Computed values

crystal, symmetry, system, method, remark, result, experiment
C15 NbCo2, Fd-3m, -2.25% biaxial strain in the (110) plane, GGA-PBE, -, cell volume per atom 12.3 Å^3/atom, unstrained NbCo2 (Fd-3m): volume = 12.95 Å³/atom (diffraction)
rhombohedral CdZnAsI, R3m, -, PET-OMAD-S (machine-learned potential), without LO-TO splitting, highest optical phonon frequency at Γ 258 cm-1, -
orthorhombic KFeHf2O6, Amm2, -, r²SCAN, not the ground state, net spin moment 0.50 μB/atom, -
rhombohedral Hg2SSe, R-3m, -, GGA-PBE, -, density of states within about 0.2 eV of the Fermi energy 0.486 states/eV per atom; average Fermi velocity 5.387 10⁵ m/s; Hill shear modulus 16.75 GPa; Young's modulus E in the Hill approximation 46.06 GPa; stiffness matrix element C11 85.92 GPa; stiffness matrix element C12 50.70 GPa, -